[r2SCAN] Nb₂CrB₆ (P6/mmm), spin-restricted: modulus of rigidity = 196 GPa, Young's modulus E = 483 GPa
[r²SCAN+D4] tolbachite (CuCl₂): max. atomic moment = 0.57 μB, saturation magnetisation μ_0M_s = 0.00 T, energetic preference for ferromagnetism over the lowest-lying alternative ordering = -11 meV per magnetic atom; vs expt.: ordered moment = 0.5 μB (monoclinic layered, for Cu, 2 K, neutron powder diffraction)
[r2SCAN] K2PdTeO5 (P21/m): incompressibility = 38 GPa
[r2SCAN] Li₂BeTeBr₂ (P3m1): net spin moment = 0.00 Bohr magnetons per atom
[PBE+U] CsFeO2 (P41212): ρ_calc = 4.74 g/cc
[r²SCAN+rVV10] Rb₂AgVSe₄ (Fddd): calculated direct band gap = 1.10 eV
[HSE06] Si₁₆Sb₆As₃₂Te₉ (P3̄): calculated direct band gap = 0.58 eV
[PET-MAD, harmonic (on a structure that the potential relaxed and DFT didn't)] Ba₃Cu₂Cd₄Ge₆ (I4/mmm): wavenumber of the lowest-lying q = 0 optical phonon computed with an ML potential (negative for an unstable mode) = 19 cm⁻¹, highest Γ-point phonon frequency without LO-TO splitting (machine-learning potential) = 196 cm⁻¹, phonon ω_min over cell-doubling q (ML potential, < 0 if imaginary) = 18 cm⁻¹, frequency of the most unstable phonon mode with a machine-learned interatomic potential (negative, or 0 if all modes are stable) = 0 cm⁻¹, maximum phonon frequency (machine-learning potential) = 196 cm⁻¹, mean phonon frequency ⟨ω⟩ (MLIP) = 107 cm⁻¹
[r2SCAN] ScNbN2 (R3m): calculated band-gap energy = 0.23 eV
[r2SCAN] NiBO₃ (R3̄): net spin moment = 0.20 Bohr magnetons per atom
[HSE06] K₃TeF (Pm3̄m): calculated direct band gap = 3.48 eV
[PBE] LaBS₃ (Pna2₁): calculated direct band gap = 2.41 eV; vs expt.: band gap = 2.9 eV (powder, diffuse reflectance)
[r2SCAN] KAgPdBr₆ (R3): E_f = -0.72 eV per atom
[r2SCAN] TiMn₂Ge₂ (I4/mmm): net spin moment = 0.98 Bohr magnetons per atom
[r²SCAN+U] 9R-CsCoF₃: calculated direct band gap = 3.79 eV
[r2SCAN] PdHg (Imma): calculated band-gap energy = 0.00 eV
[PBEsol] CrThS₃ (Pnma): net spin moment = 0.00 Bohr magnetons per atom
[PBEsol+DMFT at 600 K, paramagnetic] SrMnO₂ (Cmc2₁), double counting: following, kelvin: 600: DMFT band gap in the paramagnetic phase = 3.2 eV, maximum persistent local moment μ_loc (one Cartesian component, paramagnetic DMFT) = 4.8 μB, max. local √⟨m_z²⟩ (DMFT) = 4.80 μB
[r2SCAN] KMnGe (P4/nmm): average volume per atom = 26.3 Å^3/atom
[r2SCAN] BaCaFe₂O₅ (P4/m): average volume per atom = 13.4 Å^3/atom
[r²SCAN+U] FeAsO₄ (Cc): average volume per atom = 18.0 Å^3/atom; vs expt.: FeAsO4 (P21/c): volume = 12.36 Å³/atom (diffraction)
[r2SCAN] LuTa₂WB₈ (P6/mmm): net spin moment = 0.00 Bohr magnetons per atom
[PBE] Rb2PtAs2 (Cmcm): net spin moment = 0.00 Bohr magnetons per atom
[PBE] rhombohedral perovskite LaMnO₃: ρ_calc = 6.59 g/cc, decomposition energy ΔE_d (compound minus competing phases) = 5 meV atom⁻¹, crystal binding energy relative to isolated atoms = 6.11 eV per atom, total DOS at the Fermi energy = 0.12 per eV per atom; vs expt.: density = 6.785 g/cm³ (trigonal R-3c, polycrystal, XRD Rietveld); LaMnO3 (perovskite, Pnma): cohesive energy = 6.084 eV per atom
[r2SCAN] Zr₃Fe₄Ge₄ (Immm): ρ_calc = 7.58 g/cc, decomposition energy ΔE_d (compound minus competing phases) = 36 meV atom⁻¹, crystal binding energy relative to isolated atoms = 5.14 eV per atom, total DOS at the Fermi energy = 0.49 per eV per atom
[r²SCAN+U] BaNi₂(AsO₄)₂ (R3̄): spin polarisation of the current along its most favourable direction = 0.0 %, max. AM spin splitting = 0.00 eV, average altermagnetic spin splitting = 0.000 eV
[r²SCAN+rVV10] PtIn2I8 (C2/m): average volume per atom = 41.6 Å^3/atom
[PBEsol] L10 CoPt (P4/mmm): ρ_calc = 16.29 g/cc, total DOS at the Fermi energy = 1.01 per eV per atom; vs expt.: CoPt (phase not stated): density = 15.74 g/cm³ (annealed, partially ordered)
[PBE] SrZnOS (P6₃mc): average volume per atom = 19.6 Å^3/atom
[r²SCAN+rVV10] Cs2Pt3S4 (Fmmm): modulus of rigidity = 13 GPa, Young's modulus E = 34 GPa
[r2SCAN] Nb₃B₂ (P4/mbm): modulus of rigidity = 176 GPa, Young's modulus E = 426 GPa
[r2SCAN] LiUN₂ (P3̄m1): average volume per atom = 14.5 Å^3/atom; vs expt.: LiUN2 (I41/amd): volume = 13.31 Å³/atom (diffraction)